First-principles data

Calculations on CaMg3Cu3 [No. 176] with r²SCAN+D3(BJ)-ATM yield an atomic volume of 18.9 Å³/atom.
With PET-OMAD-S (machine-learned potential), we obtain for ordered Mo0.5W1.5OsTe4 [No. 1] an atomic volume of 24.8 Å³/atom.
With r2SCAN, we obtain for NiAg2Zn5 [No. 139] an atomic volume of 14.1 Å³/atom.
Calculations on BeZn2S3 [No. 44] with r²SCAN+D3(BJ)-ATM yield an atomic volume of 17.5 Å³/atom.
With r2SCAN, we obtain for Co4Cu3PtNi6 [No. 1] an atomic volume of 11.2 Å³/atom.
With PET-OMat-S (machine-learned potential), we obtain for SrPb4Se5 [No. 71] an atomic volume of 30.3 Å³/atom.
With LDA+U, we obtain for CuInSe2 [No. 121] an atomic volume of 24.2 Å³/atom. In experiments on CuInSe2 (I-42d), the volume is 24.24 Å³/atom (diffraction).
With HSE06, we obtain for InGa2P2Sb [Cm] an atomic volume of 24.7 Å³/atom.